Simulation summary

Compound & Symmetry & System & Functional & Remark & Result & experiment \\
\hline
hexagonal barium niobium sulfide BaNbS$_{3}$ & P6$_{3}$/mmc, No. 194 & - & DFT-PBEsol & - & elastic modulus C$_{33}$ 159.4 GPa; elastic modulus C$_{44}$ 3.58 GPa; Hill-averaged Poisson ratio 0.374 & - \\
InH3 & R-3c & on the lattice of IrH3 & DFT-PBE & - & average nearest-neighbor distance ⟨d$_{NN}$⟩ 1.792 Å; avg. NN distance at the In site (6 neighbors) 1.869 Å & - \\
orthorhombic KInOSe & Pmm2, No. 25 & - & LAK & - & average DOS within approximately ±0.2 eV of the Fermi level 0.068 states/eV per atom & - \\
Mg5Zn2O7 & I4/mmm & +1.2% uniaxial strain along [001] & rigid-ion Morse (force field) & - & atomic volume 9.4 Å^3/atom & - \\
rhombohedral HfMoCN & R3m, No. 160 & - & PW91 & doubtful: it includes the strain energy of another functional's geometry & formation energy per atom -0.90 eV per atom & - \\
tetragonal Au$_{2}$Mn$_{2}$AsSb & P4mm, No. 99 & - & DFT-PBEsol & - & density ρ 10.98 g/cc; average nearest-neighbor distance ⟨d$_{NN}$⟩ 2.648 Å; lattice parameter a 3.747 Å; unit-cell parameter c 7.545 Å; avg. NN distance at the Au site (12 neighbors) 2.944 Å & - \\
BaSc2ZrS4 & C2/m & +1.5% biaxial strain in the (001) plane, other dimensions held & MACE-MPA-0 (machine-learned potential) & - & elastic strain energy 5.660 meV/atom; avg. in-plane stress (+ = tension) 2.614 GPa & - \\
Ca2Bi & I4/mmm & - & DFT-PBE & - & atomic volume 33.6 Å^3/atom & volume 30.71 Å³/atom (diffraction) \\
rhombohedral zinc zirconium hydride ZnZrH$_{6}$ & R$\bar{3}$m, No. 166 & - & DFT-PBE & doubtful & average DOS within approximately ±0.2 eV of the Fermi level 0.057 states/eV per atom & - \\
cubic strontium cobalt rhodium oxide SrCo$_{3}$Rh$_{4}$O$_{12}$ & Im$\bar{3}$, No. 204 & - & PBE+U & - & atomic volume 10.5 Å^3/atom & - \\
monoclinic indium gallium aluminum nitride InGa$_{2}$Al$_{3}$N$_{6}$ & Cm, No. 8 & (010) plane strained biaxially by +1.2% & PBE+D3 & - & CBM effective mass 0.22 m_e & - \\
orthorhombic barium strontium manganese oxide BaSr$_{2}$Mn$_{2}$O$_{5}$ & Immm, No. 71 & - & PBE+U & - & formation energy per atom -2.50 eV per atom & - \\
tetragonal NaGaTe2 & P4/mmm, no. 123 & - & DFT-PBEsol & - & computed VBM–CBM gap 0.00 eV & - \\
trigonal In$_{5}$Ga$_{3}$Se$_{6}$S$_{2}$ & P3m1, No. 156 & +1.6% strain along [0001], no Poisson relaxation & PBE+D3(BJ) & - & average nearest-neighbor distance ⟨d$_{NN}$⟩ 2.558 Å; minimum distance from Ga to its nearest neighbors 2.457 Å; maximum first-shell Ga–neighbour separation r$_{max}$ 2.630 Å & - \\
anatase HfO$_{2}$ & - & - & DFT-PBE & - & B$_{0}$ 180 GPa & HfO2 (PbCl2 type, Pnma): bulk modulus 340 GPa \\
rutile SnO2 & P42/mnm & - & DFT (LDA) & - & B$_{0}$ 194 GPa & bulk modulus 212.3 GPa (cassiterite (rutile structure), 298 K, adiabatic) \\
rhombohedral Mg$_{2}$GeSiO$_{6}$ & R3, No. 146 & - & rigid-ion Morse (force field) & - & B$_{0}$ 194 GPa & - \\
TiMn$_{2}$ Laves phase & - & ε_[1$\bar{1}$00] = +1.5%, uniaxial & rSCAN & - & average DOS within approximately ±0.4 eV of the Fermi level 1.197 states/eV per atom & - \\
cubic intermetallic LaTiPt$_{2}$ & Fm$\bar{3}$m, No. 225 & - & DFT-PBE & not the ground state; doubtful & maximum atom-resolved spin moment 0.937 Bohr magnetons & - \\
monoclinic gallium aluminum nitride Ga$_{6}$AlN$_{7}$ & C2/m, No. 12 & (100) plane strained biaxially by -0.5% & SevenNet-l3i5 (machine-learned potential) & - & elastic strain energy 0.338 meV/atom; avg. in-plane stress (+ = tension) -1.172 GPa & - \\
tetragonal strontium titanium tin oxide Sr$_{3}$Ti$_{2}$SnO$_{9}$ & P4/mmm, No. 123 & ε_[100] = -2.4%, uniaxial & DFT-PBE & - & CBM effective mass 0.63 m_e & - \\
tetragonal strontium aluminum niobium oxide Sr$_{2}$AlNbO$_{6}$ & P4/mmm, No. 123 & - & DFT-PBEsol & doubtful & direction-averaged hole mass m$_{h}$ (harmonic mean) 1.216 m_e & - \\
trigonal CdI$_{4}$Pb & P3m1, #156 & - & PET-OMAD-S+D3(BJ) (machine-learned potential) & - & elastic modulus C$_{44}$ 9.59 GPa; Hill-averaged Poisson ratio 0.314 & - \\
trigonal zirconium niobium carbide Zr$_{2}$Nb$_{4}$C$_{3}$ & P$\bar{3}$m1, No. 164 & - & PET-OMat-S (machine-learned potential) & - & elastic modulus C$_{44}$ 38.86 GPa; Hill-averaged Poisson ratio 0.342; longitudinal sound velocity v$_{l}$ (polycrystalline) 6.062 km s⁻¹; transverse elastic wave velocity in the polycrystal 2.970 km s⁻¹; Debye temperature (elastic) 401.2 K & - \\
trigonal cadmium zinc selenide Cd$_{3}$ZnSe$_{4}$ & P3m1, No. 156 & sheared by +4.5% between the [11$\bar{2}$0] and [1$\bar{1}$00] axes & DFT-PBE & - & CBM effective mass 0.06 m_e & - \\
TiNi3 & Pm-3m & on the lattice of FeNi3 & DFT-PBEsol & - & B$_{0}$ 278 GPa & - \\
CaMn5Ir2 & Amm2 & - & LAK & doubtful: it includes the strain energy of another functional's geometry & formation energy per atom -0.09 eV per atom & - \\
trigonal AlBAs$_{2}$ & P3m1, No. 156 & - & PBE+D3 & - & atomic volume 18.4 Å^3/atom & - \\
rhombohedral tin silicide SnSi$_{4}$ & R3m, No. 160 & - & DFT-PBEsol & - & density ρ 3.392 g/cc; average nearest-neighbor distance ⟨d$_{NN}$⟩ 2.393 Å; lattice parameter a 3.992 Å; unit-cell parameter c 49.17 Å; avg. NN distance at the Sn site (4 neighbors) 2.534 Å & - \\
monoclinic niobium chromium aluminum phosphide NbCr$_{2}$AlP$_{4}$ & Pm, No. 6 & under 6 GPa pressure & DFT-PBE & - & magnetic moment 0.50 μB/atom & - \\
hexagonal close-packed Ru & - & under 5 GPa pressure & DFT-PBEsol & - & average DOS within approximately ±0.2 eV of the Fermi level 0.775 states/eV per atom; ⟨v$_{F}$⟩ 6.708 10⁵ m/s; T$_{m}$ 2941 K & Ru (cph, P63/mmc) at ambient pressure: melting point 2310 °C \\
trigonal SrCa$_{2}$CO & P3m1, No. 156 & - & SevenNet-l3i5 (machine-learned potential) & - & wavenumber of the lowest-lying optical phonon at the Brillouin zone centre (negative if imaginary) 72.40 1/cm & - \\